Computed values

Within DFT-r2SCAN, BaSrMg2In6 intermetallic [C222] (-1.5% biaxial strain parallel to (001)) is found to have a unit-cell edge length a of 6.637 Å, a cell length b of 12.46 Å, a c lattice constant of 6.808 Å, a crystal density of 5.676 g/cc, a mean nearest-neighbor separation of 3.015 Å and a shortest Ba–X distance (X in the first shell) of 3.604 Å.
the vanadium germanide V7Ge [I4/mmm] was studied in DFT-PBEsol, where its unit-cell edge length a equals 4.192 Å, its c lattice constant equals 11.89 Å, its crystal density equals 6.823 g/cc and its mean nearest-neighbor separation equals 2.547 Å.
Li3PO4 [Pnma] was studied in DFT-r2SCAN, where its unit-cell edge length a equals 10.44 Å, its cell length b equals 6.092 Å, its c lattice constant equals 4.906 Å, its crystal density equals 2.464 g/cc and its mean nearest-neighbor separation equals 1.684 Å. When it is measured, a = 10.475, b = 6.115, c = 4.923 Å (diffraction, on the paper's own axes) and the density is 2.45 g/cm³ (orthorhombic (S1_2)).
Within DFT-PBEsol, anatase TiO2 [I41/amd] is found to have a unit-cell edge length a of 3.773 Å, a c lattice constant of 9.564 Å, a crystal density of 3.896 g/cc, a mean nearest-neighbor separation of 1.930 Å, a shortest Ti–X distance (X in the first shell) of 1.930 Å and a first-shell Ti bond distance (max.) of 1.985 Å. When it is measured, a = 3.785, c = 9.513 Å (anatase, powder, diffraction database) and the density is 3.79 g/cm³ (anatase, single crystal).